Computed values

[r²SCAN+rVV10] In₂SiSeS₂ (C2/m): cell volume per atom = 26.1 Å3/atom
[r²SCAN+rVV10] PdPS₄ (P1̄): cell volume per atom = 23.8 Å3/atom
[r2SCAN] Ti₅HfC₃ (C2/m): cell volume per atom = 13.7 Å3/atom
[r²SCAN+U] CsRb2CrO4 (I-42m): cell volume per atom = 21.4 Å3/atom
[r²SCAN+rVV10] BiSrAs (Cmcm): cell volume per atom = 30.0 Å3/atom
[r²SCAN+rVV10] VNaCs₂S₄ (P2₁/m): cell volume per atom = 30.1 Å3/atom
[r²SCAN+U] PuCuTlBr₅ (C2/c): cell volume per atom = 34.5 Å3/atom
[r²SCAN+U] UK₂I₅ (Pnma): cell volume per atom = 41.3 Å3/atom
[r2SCAN] silver chromium diselenide (AgCrSe₂) (P6₃/mmc): cell volume per atom = 22.8 Å3/atom [experiment: AgCrSe2 (R3m): volume = 20.74 Å³/atom (300 K, diffraction)]
[r²SCAN+rVV10] Sr2C2At (C2/c): cell volume per atom = 26.5 Å3/atom
[r2SCAN] MoY₃C₃ (Cmcm): cell volume per atom = 17.2 Å3/atom
[r2SCAN] Sc₇AuS₅ (Cmcm): cell volume per atom = 18.7 Å3/atom